TaNbN2 (P-6m2) by r²SCAN -> ΔEf -1.37 eV per atom
KLaTi₂O₆ (P4/mmm, tetragonal), neutral lithium interstitial (Liᵢ), 40-site supercell, all Δμ = 0 relative to the elemental phases by r²SCAN -> formation energy 0.69 eV
Th3P4-type La₃Se₄, substitutional bromine impurity at the selenium site (BrSe), substitution level 1/16 by r²SCAN -> D(E) averaged from about 0.4 eV below to about 0.4 eV above EF 0.695 states/eV per atom
CaLaSi2 (Cmcm) by r2SCAN+D3(BJ) -> mean atomic volume 24.3 A^3/atom
CePd2Zn3 (P6/mmm) by GGA-PBEsol -> a-axis length 5.225 Å, lattice constant c 4.318 Å; vs experiment: a = 5.384, c = 4.277 Å (X-ray diffraction)
YAgIn₅ (P4/mmm, tetragonal), substitutional aluminum impurity at the indium site (AlIn) (12-fold site), 5% Al doping by GGA-PBEsol -> D(E) averaged from about 0.4 eV below to about 0.4 eV above EF 0.419 states/eV per atom
cubic pyrochlore calcium pyrotantalate, substitutional gallium impurity at the calcium site (GaCa), substitution level 1/8 by HSE (remark: doubtful: it includes the strain energy of another functional's geometry) -> energy of substitution 4.93 eV
CoNi (P-6m2), (11-20) surface, 3.7 Å film by GGA-PBEsol -> calculated band-gap energy 0.00 eV
Ti3WAl2C2 (P3m1), neutral C vacancy (next to 6 Ti), 32-atom cell by mBEEF -> D(E) averaged from about 0.4 eV below to about 0.4 eV above EF 0.467 states/eV per atom
Ni₅GeAs₂, thin film exposing the (001) face, film thickness ~11 Å, plane indexed on the ordered lattice, Bi replacing the outermost As atoms by HSE12s+SOC -> D(E) averaged from about 0.2 eV below to about 0.2 eV above EF 0.314 states/eV per atom
Ba₂LaZrO₆ (C2/m, monoclinic), neutral oxygen vacancy defect (VO) (3-fold site), calculated in a cell of 30 atoms by r²SCAN -> D(E) averaged from about 0.4 eV below to about 0.4 eV above EF 0.710 states/eV per atom
PtNi4Cu4 (I4/mmm), (100) surface, 15.2 Å film by MACE-MPA-0 (machine-learned potential) -> E_surf 1.98 J/m2
Mg₂Ir₃Zn₆, thin film exposing the (100) face, film thickness ~9 Å, plane indexed on the ordered lattice, Ca replacing the outermost Mg atoms by HSE -> calculated band-gap energy 0.00 eV
CaScAu₄Al₂ (R3̄m, rhombohedral), substitutional tin impurity at the aluminum site (SnAl), substitution level 1/8 by r²SCAN -> energy of substitution 0.37 eV
Sc₆GeTe₂S₃ (C2, monoclinic) by GGA-PBEsol -> bulk modulus B0 85 GPa
NaSe (disodium diselenide) (P6₃/mmc, hexagonal) by PBEsol+D3 (remark: doubtful) -> harmonic average of the effective mass of holes over crystal directions 0.435 m₀
Pd₈AgGa₂ (C2/m, monoclinic) by DFT-LDA -> D(E) averaged from about 0.4 eV below to about 0.4 eV above EF 0.574 states/eV per atom
Nb₃TeCl₇ (P3̄m1, trigonal), isolated sheet, N = 2 layers by rVV10 -> harmonic average of the effective mass of holes over crystal directions 2.775 m₀
CeBr3 (P63/m) by OFR2 -> largest atomic spin magnetic moment 0.947 μB
IrPtNi2Al4 (I4mm) by r²SCAN -> mean atomic volume 13.0 A^3/atom
(112̄0) ZrTa₂WC₄ surface (R3m, rhombohedral), 6.3 Å thick film by HSE -> work function φ 3.85 eV
YZrN2 (R-3m), Ti substituting for Zr, 1 in 7 by r2SCAN+SOC -> D(E) averaged from about 0.4 eV below to about 0.4 eV above EF 0.242 states/eV per atom
ScAuZn (P6̄2m, hexagonal) by r²SCAN (remark: doubtful: the k-mesh, or the interpolation on it, may be too coarse) -> a-axis length 7.423 Å, lattice constant c 3.382 Å
AlB2-type titanium diboride (P6/mmm, hexagonal), substitutional phosphorus impurity at the boron site (PB), substitution level 1/16 by HSE (remark: doubtful: it includes the strain energy of another functional's geometry) -> energy of substitution 3.01 eV